| Formula | Symmetry | System | Functional | Remark | Result | measured |
|---|---|---|---|---|---|---|
| NbAsP | No. 12 | (100) facet, 7.9-Å-thick slab | DFT (PBEsol) | - | work function φ 3.81 eV | - |
| L12 PtNi3 | Pm-3m | (111) surface, 4.2 Å film | DFT (PBE) | doubtful: it includes the strain energy of another functional's geometry | surface energy 1.71 J/m^2 | - |
| GaIn2PAs2 | No. 119 | (100) facet, 8.4-Å-thick slab | revPBE+D3 | - | calculated energy gap 0.97 eV | - |
| Mo3VS8 | Imm2 | W substituting for Mo (site 2 of 2), 1 in 6 | PBE+D3(BJ) | - | energy of substitution 0.14 eV | - |
| orthorhombic nickel germanide | - | - | DFT (PBE) | - | unit-cell parameter a 5.393 Å; lattice constant b 3.483 Å; cell parameter along the c axis 5.838 Å; mass density 7.954 g cm⁻³; average distance from each atom to its closest neighbor 2.353 Å; shortest interatomic distance 2.353 Å | a = 5.4, b = 3.45, c = 5.85 Å (powder, X-ray diffraction, on the paper's own axes) |
| Hf8Al3Ge | P422 | - | DFT (PBE) | - | electronic density of states near the Fermi level (within about 0.4 eV) 0.821 states/eV per atom | - |
| zinc-blende Si0.5Ge0.5 | - | (110) facet, 6.0 Å thick hydrogen-passivated film | HSEsol | - | calculated energy gap 2.16 eV | Si0.5Ge0.5 (alloy, amorphous): optical gap 1.43 eV (film, hydrogenated a-Si,Ge:H, about 50 at.% Ge, magnetron sputtered, Tauc plot) |
| ordered Ga0.5Al0.5N | - | (110)-cut slab, slab thickness ca. 8 Å, Miller indices {100} referred to the underlying cubic lattice | HSE06 hybrid DFT | - | E_vac − E_VBM 4.82 eV | - |
| K2As2SnS6 | P-3 | - | DFT-LDA | - | static relative permittivity 12.4 | - |
| SnGeBi4Te8 | No. 8 | two-dimensional crystal, 1-layer | HSE06@PBE | - | calculated energy gap 0.52 eV | - |
| hexagonal La2O3 | P-3m1 | (11-20) surface, 5.9 Å film | r2SCAN meta-GGA | - | electron affinity χ 1.00 eV | La2O3 (P-3m1): electron affinity 1.9 eV |
| Fe | - | (110) film, about 8 Å thick | DFT (PBE) | - | work function φ 4.79 eV | - |
| intermetallic LiMg2 | No. 155 | (10-10) facet, 7.9-Å-thick slab | DFT (PBE) | - | calculated energy gap 0.00 eV | - |
| Mg4H2O5 | No. 164 | two-dimensional crystal, 1-layer | revPBE+D3(BJ) | - | E_vac − E_VBM 3.51 eV | - |
| AgP2VSe6 | No. 5 | - | DFT-LDA | - | maximum atom-resolved spin moment 2.304 Bohr magnetons | - |
| PbSiCS | R3m | - | PBEsol+D3 | - | formation energy per atom 0.42 eV per atom | - |